At the r²SCAN+rVV10 level, PdICl (space group P21/c) shows a volume of 27 Å³/atom. At the rev-vdW-DF2 level, CsAgCl2 (space group P4/nmm) shows a volume of 31 Å³/atom. When CsAgCl2 (Cmcm) is measured, the volume is 29.84 Å³/atom (diffraction).